{"formula": "β-Sn3N4", "sg": "P63/m", "xc": "HSE06", "computed lowest direct bandgap [eV]": 1.383, "experiment": "Sn3N4 (Fd-3m): band gap 1.6 eV (powder, soft X-ray absorption and emission spectroscopy)"}
{"formula": "BaCl2", "sg": "P-62m", "case": "(10-10) surface, 20.8 Å film", "xc": "TPSS", "computed lowest direct bandgap [eV]": 4.834}
{"formula": "GaAl2N3", "sg": "Cmc2_1", "xc": "HSE06@PBE", "computed lowest direct bandgap [eV]": 4.762, "experiment": "GaAl2N3 (alloy, P63mc): band gap 4.87 eV (film, optical transmittance and reflectance)"}
{"formula": "Al2CS (11-20) surface", "sg": "R3m", "case": "5.1 Å slab", "xc": "HSEsol", "remark": "doubtful: the step to a band edge, which was taken from another method's bands, may not hold here", "computed lowest direct bandgap [eV]": 0.751}
{"formula": "InGaSe2", "sg": "Pm", "case": "2D sheet, 1-layer slab", "xc": "LDA", "computed lowest direct bandgap [eV]": 1.773}
{"formula": "SiSSe", "sg": "P3m1", "case": "2D sheet, number of layers: 4", "xc": "PBE+D3(BJ)", "remark": "doubtful: the gap is so narrow that the bands may be crossed or inverted", "computed lowest direct bandgap [eV]": 0.825}
{"formula": "SnPbSeTe (100) surface", "sg": "P4/nmm", "case": "6.6 Å slab", "xc": "HSE06", "computed lowest direct bandgap [eV]": 0.944}
{"formula": "WMoO6", "sg": "Pmc2_1", "xc": "PBEsol", "computed lowest direct bandgap [eV]": 2.270}